Calculated properties

compound; symmetry; case; method; theoretical minimum direct band gap [eV]; measured
KTaO2S; P4/mmm, no. 123; at 5 GPa; DFT (LDA); 0.828; -
Al6As2PSb3; Cm, no. 8; +1.5% shear strain between [100] and [010]; DFT (PBEsol); 0.336; -
BeO; Fm-3m, no. 225; -; HSE06@PBE; 10.66; BeO (wurtzite, P63mc): band gap 10.6 eV
orthorhombic ZnGeN2; Pna21; -1.5% uniaxial strain along [010]; DFT (PBE); 1.706; unstrained ZnGeN2 (Pna21): band gap 3.2 eV
PtAsF; -; 2D slab, +3% uniaxial strain in its plane, at right angles to a shortest lattice vector; DFT (PBEsol); 2.029; -
LaH2F; P6/mmm; +0.8% uniaxial strain along [11-20]; HSE06@PBE; 3.245; -
GeSiO4; C2, no. 5; on the lattice of SnSiO4; DFT (PBE); 3.138; -
Al4B4N7P; Pmm2, no. 25; -; HSE06@PBE; 2.698; -
InAlPAs; P3m1, no. 156; -; PBE0; 2.259; -
h-BN; -; -3% uniaxial strain along [1-100], other dimensions held; GLLB-SC; 6.526; BN (hexagonal (layered), P63/mmc): smallest direct gap 6.42 eV (film, 300 K, photocurrent excitation spectroscopy)
TlSe-type InGaSe2; I4/mcm; -3% biaxial strain in the (100) plane; mBJ; 0.198; -
Sb2S3; P-3m1, no. 164; -; PBE+D3(BJ); 0.353; Sb2S3 (Pnma): smallest direct gap 1.72 eV (single crystal, direct, optical absorption)
cubic SrF2; Fm-3m, no. 225; -; hybrid DFT (HSE06); 8.903; -
Sc2InAlN4; Pmmm, no. 47; +1.5% biaxial strain in the (001) plane; r²SCAN0; 3.057; -
B6O; R-3m; +1.6% uniaxial strain along [1-100], other dimensions held; HSE06@PBE; 2.781; -
Mo2S3Se; P3m1, no. 156; -; GW (G₀W₀@PBEsol); 1.752; -